Simulation summary

| formula | space group | case | theory | result | measured |
|---|---|---|---|---|---|
| Ti₂Mo₂C₃ (titanium molybdenum carbide) | R3m, rhombohedral | - | PBEsol | lattice constant a 3.017 Å; lattice constant c 29.69 Å | - |
| Sn5SiGe6 | P3m1 | Sb substituting for Sn (site 4 of 5), 20% Sb | PBEsol | lattice constant a 4.313 Å; mean distance from the doped site to its 4 nearest neighbours 2.707 Å; change in volume per atom 2.034 % | - |
| Sr2TiFeO6 | Fm-3m | Ca substituting for Sr, 1 in 8 | r²SCAN | lattice constant a 7.727 Å; mean distance from the doped site to its 12 nearest neighbours 2.709 Å; change in volume per atom -0.592 % | - |
| ordered Sn₀.₇₅Ge₀.₂₅O₂ | P2, monoclinic | Ga atom occupying a Sn lattice site (Ga(Sn)) (site 1 of 3), 1 of 6 replaced | PBEsol | lattice constant a 4.580 Å; lattice constant b 5.656 Å; lattice constant c 5.125 Å; mean distance from the doped site to its 6 nearest neighbours 2.012 Å; change in volume per atom -1.741 % | - |
| intermetallic KZnBi | P4/nmm, tetragonal | - | PBEsol | lattice constant a 4.705 Å; lattice constant c 8.042 Å; density 5.848 g/cm³; mean distance to the nearest neighbour 3.061 Å; shortest distance between two atoms 2.846 Å | - |
| ordered Hf₀.₅Zr₀.₅SeTe | P2/m, monoclinic | - | PBEsol | lattice constant a 6.504 Å; lattice constant b 3.800 Å; lattice constant c 6.559 Å | - |
| Mg₄ZrSnO₈ (magnesium zirconium tin oxide) | P2/m, monoclinic | Bi atom occupying a Mg lattice site (Bi(Mg)) (site 2 of 2), 12.5% Bi substitution | r²SCAN | lattice constant a 5.277 Å; lattice constant b 3.165 Å; lattice constant c 10.05 Å; mean distance from the doped site to its 6 nearest neighbours 2.388 Å; change in volume per atom 6.602 % | - |
| monoclinic RbTaO3 | C2/m | N substituting for O (site 2 of 4), 4.17% N | PBEsol | lattice constant a 9.631 Å; lattice constant b 8.525 Å; lattice constant c 8.133 Å; mean distance from the doped site to its 2 nearest neighbours 2.023 Å; change in volume per atom 0.513 % | - |
| Pt3Ni5Si4 | P3m1 | - | PBEsol | lattice constant a 3.904 Å; lattice constant c 11.16 Å | - |
| ordered Zn₀.₇₅Cd₀.₂₅Cl₂ | R3̄m, rhombohedral | - | r2SCAN+D3(BJ) | lattice constant a 7.236 Å; lattice constant c 17.39 Å | - |
| ordered GeS₀.₅Te₀.₅ | Cm, monoclinic | - | PBE | lattice constant a 7.469 Å; lattice constant b 4.030 Å; lattice constant c 6.892 Å | - |
| Mg2ZnO3 | C2/c | Li substituting for Zn, 1 in 6 | PBE | lattice constant a 5.250 Å; lattice constant b 9.005 Å; lattice constant c 5.252 Å; mean distance from the doped site to its 6 nearest neighbours 2.187 Å; change in volume per atom -0.942 % | - |
| TaW3S8 | Pmm2 | Bi substituting for W (site 3 of 3), 1 in 6 | r2SCAN+D3(BJ) | lattice constant a 3.312 Å; lattice constant b 12.13 Å; lattice constant c 5.745 Å; mean distance from the doped site to its 6 nearest neighbours 2.629 Å; change in volume per atom 5.454 % | - |
| ordered Al₀.₇₅In₀.₂₅Sb | P4̄3m, cubic | - | PBEsol | lattice constant a 6.252 Å | - |
| ordered BaHf₀.₅Zr₀.₅O₃ | P4/mmm, tetragonal | - | r²SCAN | lattice constant a 4.191 Å; lattice constant c 8.383 Å | - |
| hexagonal-diamond Ge | P63/mmc | In substituting for Ge, 1 in 36 | PBEsol | lattice constant a 4.011 Å; lattice constant c 6.653 Å; mean distance from the doped site to its 4 nearest neighbours 2.566 Å; change in volume per atom 0.897 % | - |
| In2GaN2As | C2 | - | PBEsol | lattice constant a 5.134 Å; lattice constant b 15.97 Å; lattice constant c 3.518 Å | - |
| Pd2Si | P-62m | - | PBEsol | lattice constant a 6.468 Å; lattice constant c 3.455 Å; density 9.589 g/cm³; mean distance to the nearest neighbour 2.457 Å; shortest distance between two atoms 2.408 Å | a = 6.528, c = 3.437 Å (Fe2P type), density = 9.59 g/cm³ |
| W₂Si₃C₅ | P3m1, trigonal | - | PBEsol | lattice constant a 3.084 Å; lattice constant c 13.72 Å | - |
| In₃PAsSb | Imm2, orthorhombic | - | r²SCAN | lattice constant a 4.381 Å; lattice constant b 4.381 Å; lattice constant c 18.53 Å; density 5.342 g/cm³; mean distance to the nearest neighbour 2.651 Å; shortest distance between two atoms 2.602 Å | - |
| Ti2SiGe | Pmmm | - | PBE | lattice constant a 3.661 Å; lattice constant b 3.790 Å; lattice constant c 4.458 Å | - |
| intermetallic MgCu₂Sn | P6₃/mmc, hexagonal | Bi atom occupying a Sn lattice site (Bi(Sn)), 1 of 6 replaced | PBE | lattice constant a 4.499 Å; lattice constant c 7.922 Å; mean distance from the doped site to its 14 nearest neighbours 3.078 Å; change in volume per atom 2.236 % | - |
| LiZnN | F-43m | Mg substituting for Li, 1 in 16 | PBEsol | lattice constant a 4.893 Å; mean distance from the doped site to its 4 nearest neighbours 2.101 Å; change in volume per atom 2.591 % | - |
| thallium lead iodide | Cmcm, orthorhombic | - | r²SCAN | lattice constant a 4.662 Å; lattice constant b 15.23 Å; lattice constant c 11.90 Å; density 6.226 g/cm³; mean distance to the nearest neighbour 3.285 Å; mean distance from Pb to its 6 nearest neighbours 3.241 Å | a = 4.625, b = 14.885, c = 11.857 Å (diffraction, on the paper's own axes), density = 6.6 g/cm³ (measured density) |